compound	space group	system	theory	remark	ionization potential [eV]	expt.
ilmenite cadmium titanate	-	(10-11) surface plane, film thickness 4.3 Å	r²SCAN	-	6.08	-
Cd2ZnTe3	P3m1	(11-20) surface, 6.9 Å film	LDA	-	5.51	-
hexagonal Al2CO (aluminum monoxycarbide)	P-6m2	(11-20) surface plane, film thickness 8.7 Å	HSE06@PBE	-	5.72	-
tetragonal ZrSiO4 (zirconium silicate)	I4_1/amd	(110) surface plane, film thickness 9.4 Å	LAK	-	8.23	-
alpha-PbO2-type titanium dioxide	-	(001) surface plane, film thickness 7.3 Å	PBEsol	-	6.67	TiO2 (P42/mnm): ionisation energy = 7.57 eV (single crystal, (001) face, UPS work function plus XPS valence-band edge)
monoclinic Ge2Sb2Te5 (GST)	Cm	(010) surface plane, film thickness 6.1 Å	HSE06	-	4.82	-
rhombohedral InSe (indium monoselenide)	R3m	atomically thin sheet, 2L	PBE+D3(BJ)	-	5.63	-
rhombohedral ordered InAs0.6Sb0.4	R3m	(11-20) surface plane, film thickness 4.4 Å	PBEsol	-	4.98	-
InGaS2	-	sheet	PBEsol	doubtful	6.55	-
rocksalt lead selenide	-	(001) surface plane, film thickness 9.3 Å	WC	-	4.60	-
rhombohedral ScInO3	R3c	(11-20) surface plane, film thickness 8.1 Å	PBEsol	-	6.62	-
rhombohedral BiSbSeTe2	R3m	atomically thin sheet, 1-layer slab	PBE+D3(BJ)	doubtful	5.14	-